## Al1 Ga1 In1 P3 (Pmm2, no. 25), on the lattice of InGaAlAs3
HSE06 results
calculated bandgap energy: 1.69 eV

## ordered In1.5Al0.5S3 (Cm, no. 8)
rVV10 results
calculated bandgap energy: 0.77 eV

## N2SeS2O2 (C2/c), at 1 GPa
DD-RSH-CAM results
calculated bandgap energy: 3.11 eV

## ordered InP0.5As0.25Sb0.25 (P3m1, no. 156)
AM05 results
calculated bandgap energy: 0.00 eV

## As5 Ga4 In2 P1 (Pmm2, no. 25)
r²SCAN results
calculated bandgap energy: 0.69 eV

## ordered Zr0.5Ti0.5V5 (C2/m, no. 12)
r²SCAN+SOC results
calculated bandgap energy: 0.00 eV

## delafossite PdCoO2 (R-3m, no. 166), +2.4% shear strain between [11-20] and [0001]
HSE06 results
calculated bandgap energy: 0.00 eV
experiment: unstrained PdCoO2 (delafossite, R-3m): band gap = 0 eV (metallic, no gap)

## ordered AlP0.4As0.6 (I-4m2, no. 119), on the lattice of Ga5P2As3
LDA results
calculated bandgap energy: 1.23 eV